formula & symmetry & case & method & remark & result & observed \\
\hline
ZnAl2Se4 & I-42m & -2% biaxial strain in the (110) plane & HSE06 & - & V/N 23.4 A^3/atom & unstrained ZnAl2Se4 (I-4): volume 23.58 Å³/atom (diffraction) \\
Cu₂TlAlOSe₃ & P1 & - & r2SCAN & - & V/N 20.4 A^3/atom & - \\
CuHg₂AlTe₄ & I4̄ & - & PBEsol & - & bulk modulus B 49 GPa & - \\
A15 V₃Ga & Pm3̄n & -3% isotropic strain within the (001) plane & r2SCAN & without LO-TO splitting & maximum zone-center phonon frequency (no LO-TO splitting) 284 cm⁻¹ & - \\
BeCd4S5 & I-4 & at 0.5 GPa & HSE06 & - & theoretical E_g^dir 2.619 eV & - \\
HfRu₂Al & R3̄m & - & r2SCAN & - & electronic density of states near the Fermi level (within about 0.4 eV) 0.789 states/eV per atom; largest normal-mode wavenumber at the simulation cell's Brillouin-zone center 290.9 cm⁻¹ & - \\
ZrNi₄Cu & F4̄3m & - & MACE-MPA-0 (machine-learned potential) & - & formation energy -0.34 eV/atom & - \\
Pb₄SnS₅ & R3̄m & - & PBEsol & - & V/N 25.3 A^3/atom & - \\